Calculated properties

Within RS-DDH, the Al_{Te} defect in orthorhombic BaH₂TeO₂F₄ (space group Pmn2₁, No. 31) (1 in 4) (remark: doubtful) is found to have a computed largest spacing between adjacent energy levels near the Fermi level of 3.808 eV. Experiment gives undoped BaH2TeO2F4 (Pmn21) an optical gap of 5.9 eV. Within HSE06, orthorhombic PdKRbBr₄ (space group Pmmm, No. 47) is found to have a computed largest spacing between adjacent energy levels near the Fermi level of 2.728 eV and a computed energy gap between occupied and unoccupied states of 2.728 eV. triclinic ZnHg₂Cd₃SbSe₅ (space group P1, No. 1) (middle pair) was studied in r2SCAN, where its computed largest spacing between adjacent energy levels near the Fermi level equals 0.483 eV and its computed energy gap between occupied and unoccupied states equals 0.483 eV. O substituting for F in Cs2RbGaF6 (space group Fm-3m) (1 in 18) was studied in HSE06, where its computed largest spacing between adjacent energy levels near the Fermi level equals 5.065 eV, its computed energy gap between occupied and unoccupied states equals 0.000 eV, its total magnetic moment per cell equals 1 μB and its maximum spin magnetic moment on a single atom equals 0.898 μB. Within HSE06, rhombohedral YSr₂SbO₆ (space group R3̄, No. 148) is found to have a computed largest spacing between adjacent energy levels near the Fermi level of 5.716 eV and a computed energy gap between occupied and unoccupied states of 5.716 eV. Within HSE06, the Ba_{K} defect in monoclinic potassium carbodiimide (space group C2/m, No. 12) (1 in 14) is found to have a computed largest spacing between adjacent energy levels near the Fermi level of 3.916 eV and a computed energy gap between occupied and unoccupied states of 0.000 eV. The H_{O} defect (site 2 of 5) in orthorhombic SnTiBa₂O₆ (space group Pmm2, No. 25) (4.17% H) was studied in HSE06 (remark: doubtful: the run may have ended in a false, metastable or unconverged electronic or spin state), where its computed largest spacing between adjacent energy levels near the Fermi level equals 3.365 eV, its computed energy gap between occupied and unoccupied states equals 0.000 eV, its total magnetic moment per cell equals 0.000 μB and its maximum spin magnetic moment on a single atom equals 0.000 μB. The Si_{As} defect in tetragonal Ca₂K₂PAs (space group P4mm, No. 99) (1 in 4) was studied in r2SCAN (remark: doubtful), where its computed largest spacing between adjacent energy levels near the Fermi level equals 1.311 eV and its computed energy gap between occupied and unoccupied states equals 0.000 eV. The Li_{Al} defect in tetragonal silver aluminium telluride (space group I4̄2d, No. 122) (1 in 8) was studied in HSE06, where its computed largest spacing between adjacent energy levels near the Fermi level equals 2.066 eV and its computed energy gap between occupied and unoccupied states equals 0.000 eV. When undoped AgAlTe2 (chalcopyrite, I-42d) is measured, the band gap is 2.2 eV. Within PBEsol, the Be_{Ge} defect in orthorhombic zinc germanium nitride (1 in 8) is found to have a computed largest spacing between adjacent energy levels near the Fermi level of 1.909 eV and a computed energy gap between occupied and unoccupied states of 0.000 eV. Measurements on undoped ZnGeN2 (orthorhombic, Pna21) find a band gap of 3.3 eV (direct). The S_{F} defect (site 4 of 5) in monoclinic VZr₂NaF₁₁ (space group C2/m, No. 12) (1 in 22) was studied in LC-ωPBE (remark: doubtful), where its computed largest spacing between adjacent energy levels near the Fermi level equals 4.690 eV. orthorhombic WTiO₅ (space group Pmm2, No. 25) was studied in HSE06, where its computed largest spacing between adjacent energy levels near the Fermi level equals 1.544 eV and its computed energy gap between occupied and unoccupied states equals 1.544 eV. Within HSE06, monoclinic AuCuF₅ (space group C2/c, No. 15) is found to have a computed largest spacing between adjacent energy levels near the Fermi level of 3.639 eV, a computed energy gap between occupied and unoccupied states of 3.639 eV and a maximum spin magnetic moment on a single atom of 0.836 μB. Within B3LYP, monoclinic AlInCu₂O₄ (space group C2/m, No. 12) is found to have a computed largest spacing between adjacent energy levels near the Fermi level of 2.761 eV and a computed energy gap between occupied and unoccupied states of 2.761 eV. Within PBEsol+D3, the Pb_{Mg} defect (site 1 of 2) in clinopyroxene magnesium metagermanate (12.5% Pb) is found to have a computed largest spacing between adjacent energy levels near the Fermi level of 1.897 eV and a computed energy gap between occupied and unoccupied states of 1.897 eV. In the lab, undoped MgGeO3 (Pbca) shows an optical gap of 5.68 eV (polycrystal, 295 K, diffuse reflectance). The Cd_{Ag} defect (site 1 of 2) in tetragonal AlInAg₂Te₄ (space group I4̄, No. 82) (1 in 10) was studied in PBEsol, where its computed largest spacing between adjacent energy levels near the Fermi level equals 0.496 eV and its computed energy gap between occupied and unoccupied states equals 0.000 eV. rhombohedral ordered In₀.₅Al₀.₅Sb (space group R3m, No. 160) was studied in HSE06, where its computed largest spacing between adjacent energy levels near the Fermi level equals 1.030 eV and its computed energy gap between occupied and unoccupied states equals 1.030 eV. Within HSE06+D3(BJ), trigonal Sn₃ZrS₈ (space group P3m1, No. 156) is found to have a computed largest spacing between adjacent energy levels near the Fermi level of 1.731 eV and a computed energy gap between occupied and unoccupied states of 1.731 eV. The Nb_{Se} defect in tetragonal magnesium selenate (space group I4̄, No. 82) (1 in 8) was studied in r2SCAN, where its computed largest spacing between adjacent energy levels near the Fermi level equals 4.384 eV and its computed energy gap between occupied and unoccupied states equals 0.000 eV. The neutral Bi_{Sc} defect in monoclinic Bi₃ScS₆ (space group P2₁/m, No. 11) (40-atom cell) was studied in HSE06, where its computed largest spacing between adjacent energy levels near the Fermi level equals 1.604 eV and its computed energy gap between occupied and unoccupied states equals 1.604 eV. Within HISS, the Ti_{Al} defect in orthorhombic AlGa₃P₃Sb (space group Amm2, No. 38) (1 in 4) (remark: doubtful) is found to have a computed largest spacing between adjacent energy levels near the Fermi level of 1.326 eV. Within r2SCAN, S substituting for As in CuAl3As2Se2 (space group P-4m2) (1 in 8) is found to have a computed largest spacing between adjacent energy levels near the Fermi level of 1.065 eV and a computed energy gap between occupied and unoccupied states of 0.000 eV. O substituting for S in CaCu2S2 (space group P-3m1) (1 in 18) was studied in HISS+SOC, where its computed largest spacing between adjacent energy levels near the Fermi level equals 2.919 eV and its computed energy gap between occupied and unoccupied states equals 2.919 eV. rhombohedral Sr₄N₂HBr (space group R3̄m, No. 166) was studied in optPBE-vdW, where its computed largest spacing between adjacent energy levels near the Fermi level equals 2.031 eV and its computed energy gap between occupied and unoccupied states equals 2.031 eV.